Formula	Symmetry	Functional	Remark	Volume [Å³ per atom]	experimental value
NiCoO2	R-3m, #166	PET-OMat-S (machine-learned potential)	-	10.0	-
hcp Fe	P6_3/mmc, #194	MEAM (force field)	-	11.4	Fe (Im-3m): volume 11.64 Å³/atom (10 K, diffraction)
GeSi3O8	C2/m, #12	SevenNet-0+D3(BJ) (machine-learned potential)	-	8.3	-
CoNiGeSi	P2_1/m, #11	MACE-MPA-0 (machine-learned potential)	-	12.6	-
CsH2AsO4	P2_1/m, #11	PBE	-	16.8	CsH2AsO4 (Fdd2): volume 15.72 Å³/atom (diffraction)
CoAl	C2/m, #12	PBE	-	12.1	-
TiGeN2O	Cc, #9	MACE-MPA-0 (machine-learned potential)	-	15.9	-
bcc W	-	PBE	-	16.2	volume 15.85 Å³/atom (diffraction)
fluorite-type LaH2	Fm-3m, #225	revPBE+D3(BJ)	-	14.5	volume 15.00 Å³/atom (diffraction)
CdMnS2	R3m, #160	PBE	not the ground state	24.1	-
CdZn2S2Se	F222, #22	PBE	-	23.2	-
AlGa3P3As	Cm	PBEsol	-	20.8	-
In4GaSb2P3	Cm, #8	PET-OMAD-S (machine-learned potential)	-	27.5	-
MgZn2Si2GeP6	Cm, #8	PBEsol	-	20.0	-
PdIrCo3	P2/m, #10	SevenNet-0 (machine-learned potential)	-	12.6	-
Hg2Zn3S4Se	R3m, #160	PET-MAD-S 1.6 (machine-learned potential)	-	22.7	-
W2MoSi6	Fmmm	SevenNet-0 (machine-learned potential)	-	13.7	-
ilmenite CdSnO3	-	PBEsol	-	13.0	-
Sc2AlGaO6	R3, #146	PBEsol	-	10.2	-
Al2AsP	P-4m2, #115	PET-OMAD-S+D3(BJ) (machine-learned potential)	-	21.1	-
Pb3SnTe3S	P4/mmm, #123	MACE-MPA-0 (machine-learned potential)	-	33.1	-
PdCoO2 delafossite	-	PBEsol	-	10.1	-
ScAlN2	C2/m, #12	WC	-	9.9	-
LaPd2Ge2	I4/mmm, #139	PET-OMat-S (machine-learned potential)	-	19.9	-